compound & symmetry & case & lab value & theory & remark & result \\
\hline
Ga4As3P & P-43m & - & Ga4As3P (alloy, F-43m): band gap 1.72 eV (film, photoluminescence) & HSE06 & - & theoretical band gap Eg 1.36 eV \\
W6C5 & C2/m & uniaxial [100] strain of +1% & - & SevenNet-0 (machine-learned potential) & - & V/N 11.2 Å^3/atom \\
HoAgTe2 & I4_1/amd & - & - & MACE-MPA-0 (machine-learned potential) & without LO-TO splitting & highest phonon wavenumber at q = 0 (without LO–TO splitting) 129 cm^-1 \\
InGa3Te4 & P3m1 & - & - & PBE+D3(BJ) & without LO-TO splitting & highest phonon wavenumber at q = 0 (without LO–TO splitting) 282 cm^-1 \\
In2GaSe2S2 & P3m1 & under 2 GPa pressure & - & LDA & - & V/N 23.6 Å^3/atom \\
Sr2ZrSnO6 & I4/m & +1.5% biaxial strain in (001), no Poisson relaxation & - & r²SCAN & - & conduction-band effective mass 0.51 m0 \\
Ti6CN5 & P2/m & +0.8% biaxial strain in the (001) plane & - & PBEsol & - & d_max from N to its first coordination shell 2.139 Å; lattice strain Δd/d0 of the (001) planes -0.507 % \\
CoAl & P2_13 & - & - & WC & - & maximum local spin moment 0.000 μ_B \\
TaWMo2 & P2/m & biaxially strained by +2% in the (001) plane & - & SevenNet-l3i5 (machine-learned potential) & - & V/N 16.7 Å^3/atom \\
Ca2SbTaO6 & I4/m & - & - & HSE06@PBE & - & theoretical band gap Eg 2.82 eV \\
Cu2CN2 & I4/mmm & biaxially strained by -1.5% in the (100) plane & - & MACE-MPA-0 (machine-learned potential) & - & min. optical phonon freq. at Γ (imag. as negative) -149.7 cm^-1 \\
KZnLuH6 & P3m1 & - & - & optB86b-vdW & - & hole effective mass (harmonic mean over directions) 0.422 m0 \\
LuTaO4 & P-4m2 & - & LuTaO4 (phase not stated): density 9.75 g/cm³ & PBE & - & calculated density 10.30 g/cm³; average nearest-neighbor distance ⟨dNN⟩ 2.077 Å; unit-cell parameter a 3.564 Å; average distance from the Lu site to its 4 nearest neighbors 2.137 Å \\
MgZn4O5 & R3m & +1.5% biaxial strain in the (0001) plane & - & PBE & - & hole effective mass (harmonic mean over directions) 0.540 m0; ΔE vs. the undeformed cell 3.907 meV atom⁻¹; average of the two in-plane principal stresses (tension taken as positive) 3.471 GPa \\
hcp Co & P63/mmc & - & a = 2.507, c = 4.072 Å (hcp, 298 K), density 8860 kg/m³ (at STP) & PBEsol & - & unit-cell parameter a 2.453 Å; lattice parameter c 3.963 Å; calculated density 9.475 g/cm³; average nearest-neighbor distance ⟨dNN⟩ 2.436 Å; smallest separation between any cobalt atom and another atom 2.436 Å \\
CaZn3S3Se & P3m1 & - & - & PET-OMat-S (machine-learned potential) & - & elastic modulus C11 78.96 GPa; elastic modulus C12 38.86 GPa; elastic modulus C13 34.85 GPa; elastic modulus C33 108.7 GPa; elastic modulus C44 -129.5 GPa \\
GeInGa3Te7 & P3m1 & on the lattice of GeBiGa3Te7 & - & LDA & - & near-Fermi-level density of states (DOS, window half-width ≈ 0.4 eV) 0.416 states/eV per atom \\
Ni & Fm-3m & - & shear modulus 80 GPa, Young's modulus 200 GPa (annealed), C11 250 GPa (298 K) & PBE & - & near-Fermi-level density of states (DOS, window half-width ≈ 0.2 eV) 1.688 states/eV per atom; average band velocity magnitude at EF 2.852 10⁵ m/s; spin polarisation near the Fermi level -79.81 %; GH 97.59 GPa; VRH-averaged elastic modulus E 251.9 GPa; elastic modulus C11 282.7 GPa \\
Sn2WMoS8 & Pmm2 & -4.5% biaxial strain in the (100) plane & - & rev-vdW-DF2 & doubtful: it includes the strain energy of another functional's geometry & ΔE vs. the undeformed cell 18.80 meV atom⁻¹ \\
TaMoGe2Si2 & Amm2 & - & - & PBE & - & theoretical band gap Eg 0.00 eV \\
LuGaGe & Imma & - & - & MACE-MPA-0 (machine-learned potential) & - & formation enthalpy -0.38 eV per atom \\
PdPtTe2 & P-3m1 & - & - & PBEsol & - & compression modulus 125 GPa \\
Fe7Ni & C2/m & - & - & LDA (VWN) & - & net magnetic moment μ 2.16 Bohr magnetons per atom \\
Li2BiNbO6 & R-3 & +0.5% biaxial strain in the (0001) plane & - & HSE06@PBE & - & theoretical band gap Eg 2.67 eV \\